We ran r2SCAN shifted to the HSE06 gap on Er3NiGaS7 in P63 and found that its n∞ is 2.50, its ion-clamped dielectric constant is 6.25, its real part of the complex refractive index at 589 nm is 2.63, its static electronic birefringence is 0.050, its 589 nm birefringence is 0.080 and its Abbe no. is 13.
We ran DFT (r2SCAN) on α-ThSi2 and found that its DOS at EF with SOC is 0.69 per eV per atom.
We ran DFT (r2SCAN) on orthorhombic thulium copper sulfide TmCuS2 in Pnma and found that its elastic tensor component C11 is 119 GPa, its elastic tensor component C12 is 49.6 GPa, its elastic tensor component C13 is 63.2 GPa, its elastic tensor component C22 is 142 GPa, its elastic tensor component C23 is 51.7 GPa and its elastic tensor component C33 is 144 GPa.
When cubic lithium antimonide Li3Sb in Fm-3m is calculated with DFT (r2SCAN), the atomic volume is 17.5 A^3/atom. Measurements on it find a volume of 17.64 Å³/atom (diffraction).
We ran r2SCAN+rVV10 on orthorhombic SrCuScTeSe2 in Cmcm and found that its me* is 0.83 m_0.
When Mg4NbRh5 in P4/mmm is calculated with DFT (r2SCAN), the bulk modulus B0 is 133 GPa.
We ran r2SCAN+rVV10 shifted to the HSE06 gap on triclinic C13H19ClGeN2 in P-1 and found that its index of refraction at 589 nm for light polarized 45° from the c-axis is 1.73, its refractive index at 589 nm in a direction 49° from the a axis is 2.02 and its index of refraction at 30° to the b-axis for a wavelength of 589 nm is 2.36.
When NbV4Mo3 in Pmmm is calculated with DFT (r2SCAN), the number of electrons in occupied 4d states per Nb atom is 4.4, the occupied Nb 4d band center relative to the Fermi level is -1.88 eV, the number of electrons in occupied 3d states per V atom is 3.9, the occupied V 3d band center relative to the Fermi level is -1.49 eV, the number of electrons in occupied 4d states per Mo atom is 5.4 and the occupied Mo 4d band center relative to the Fermi level is -2.10 eV.
When monoclinic Au4GaBi5 intermetallic in C2/m is calculated with r2SCAN+rVV10, the ε2^inter(0.5 eV) is 133, the ε2^inter(0.75 eV) is 75, the ε2^inter(1 eV) is 56, the ε2^inter(1.25 eV) is 52, the ε2^inter(1.5 eV) is 41 and the ε2^inter(2 eV) is 25.
We ran r2SCAN+U on Na2Co(CO3)(SO4) in P21 and found that its formation energy relative to the convex hull is 57 meV/atom and its density is 2.82 g/cm³.
When LiPbF3 in R3c is calculated with DFT (r2SCAN), the Vzz at the Li nucleus is 0.025 ×10²¹ V/m², the asymmetry parameter of the electric field gradient at Li is 0.00, the abs(CQ) for Li is 0.024 MHz, the frequency of the uppermost Li NQR line is 0.012 MHz, the Vzz at the Pb nucleus is -10.5 ×10²¹ V/m² and the asymmetry parameter of the electric field gradient at Pb is 0.00.
When Yb2Sn2O7 pyrochlore is calculated with DFT (r2SCAN), the me* is 11.00 m_0.
We ran DFT (r2SCAN) on tetragonal TiNi5Zn2 intermetallic in I4/mmm and found that its nearest-neighbour Ni–Zn distance is 2.49 angstrom, its Ni–Ni nearest-neighbor distance is 2.52 angstrom and its nearest-neighbour Ti–Ni distance is 2.52 angstrom.
When tetragonal ordered HgGe0.5Si0.5P2 in I-4 is calculated with r2SCAN shifted to the HSE06 gap, the n∞ is 3.44, the ion-clamped dielectric constant is 11.9, the real part of the complex refractive index at 589 nm is 4.28, the static electronic birefringence is 0.042, the 589 nm birefringence is 0.072 and the energy at which direct absorption first reaches 1 per micrometre is 1.66 eV.
We ran DFT (r2SCAN) on trigonal La3ZnAl2 intermetallic in P-3m1 and found that its nearest-neighbour La–Al distance is 3.27 angstrom and its nearest-neighbour La–Zn distance is 3.28 angstrom.
We ran r2SCAN + SOC on rhombohedral magnesium cobalt germanide Mg2Co3Ge in R-3m and found that its MAE/V is 1.27 MJ/m³ and its MCA energy is 0.22 meV per magnetic atom.
When cubic tantalum tungsten oxide TaWO6 in Fm-3m is calculated with DFT (r2SCAN), the bare intraband plasma frequency ħω_p is 2.27 eV, the lowest plasmon frequency is 1.06 eV, the extent of the optically clear region above the plasmon energy is 1.65 eV, the percentage of solar radiation absorbed by an opaque slab is 78 %, the daylight transmittance of a 10 nm film is 93 % and the average interband contribution to Im(ε) in the 800–2500 nm range is 0.81.
When Na3Cu(NO3)(P2O7)·3H2O in P21/m is calculated with r2SCAN+U, the T_ord (mean field) is 12 K, the ΘCW is -12 K, the energy width of the spin-wave spectrum is 6.2 meV and the maximum magnon velocity v_max is 3.9 km s⁻¹.
We ran DFT (r2SCAN) on monoclinic Hf8C3N2 in C2/m and found that its Hf 5d contribution to N(EF) in states per eV per Hf atom is 0.52, its C 2p contribution to N(EF) in states per eV per C atom is 0.064 and its N 2p contribution to N(EF) in states per eV per N atom is 0.054.
We ran r2SCAN+U on Bi4CoFe3O12 in P1 and found that its effective mass of holes at an angle of 10° to [1−11] is 1.9 m_0, its hole mass mh at 19° off the b-axis is 3.0 m_0 and its hole effective mass at 14° from the normal to the bc plane is 6.1 m_0.
We ran DFT (r2SCAN) on monoclinic sodium titanium vanadium sulfide NaTiVS4 in Cm and found that its nearest-neighbour Ti–S distance is 2.38 angstrom, its nearest-neighbour V–S distance is 2.42 angstrom and its nearest-neighbour Na–S distance is 2.84 angstrom.
We ran r2SCAN+U on Cu3Mg3(AsO4)4 in P21/c and found that its atomic volume is 12.0 A^3/atom.
We ran r2SCAN+U on rhombohedral radium actinium manganese oxide Ra4AcMn3O12 in R-3m and found that its density of electronic states at εF is 0.47 per eV per atom.
When hexagonal Y3Mg3RhPd2 intermetallic in P-62m is calculated with DFT (r2SCAN), the Y 4d contribution to N(EF) in states per eV per Y atom is 0.93, the Rh 4d contribution to N(EF) in states per eV per Rh atom is 0.30 and the Pd 4d contribution to N(EF) in states per eV per Pd atom is 0.10.